{"formula": "Fe₆CoPdNi₂", "sg": "P4mm", "case": "-1.5% axial strain in the [100] direction", "xc": "PBEsol", "total magnetic moment per atom [Bohr magnetons per atom]": 1.88}
{"formula": "CoCu2Al2", "sg": "R3m", "xc": "LAK", "total magnetic moment per atom [Bohr magnetons per atom]": 0.33}
{"formula": "hcp Tm", "sg": "P63/mmc", "observed": "saturation moment per atom = 7.14 μB (low-temperature saturation magnetization)", "xc": "PBE", "total magnetic moment per atom [Bohr magnetons per atom]": 1.15}
{"formula": "Cr₂HfTiN₄", "sg": "P2/m", "case": "under +3.6% shear between [100] and [010]", "xc": "TPSS", "remark": "doubtful", "total magnetic moment per atom [Bohr magnetons per atom]": 0.51}
{"formula": "NaCoIrO4", "sg": "P4122", "xc": "PBE+U", "total magnetic moment per atom [Bohr magnetons per atom]": 0.34}
{"formula": "ScNiSb", "sg": "F-43m", "case": "on the lattice of LuNiSb", "xc": "WC", "total magnetic moment per atom [Bohr magnetons per atom]": 0.00}
{"formula": "GeFe₂O₄", "sg": "Fd-3m", "case": "+2.4% equibiaxial strain in (110), other strain components zero", "xc": "PBEsol", "total magnetic moment per atom [Bohr magnetons per atom]": 1.14}
{"formula": "LaMn₂Li₃", "sg": "P6/mmm", "case": "+2.4% axial strain in the [1-100] direction", "xc": "PBE", "total magnetic moment per atom [Bohr magnetons per atom]": 0.00}